First-principles data

When hexagonal La2O3 [P-3m1] (+0.75% uniaxial strain along [1-100]) is calculated with GGA-PBEsol, the volume per atom is 16.0 Å^3/atom. Experimentally, unstrained La2O3 (Ia-3) has a volume of 18.62 Å³/atom (diffraction).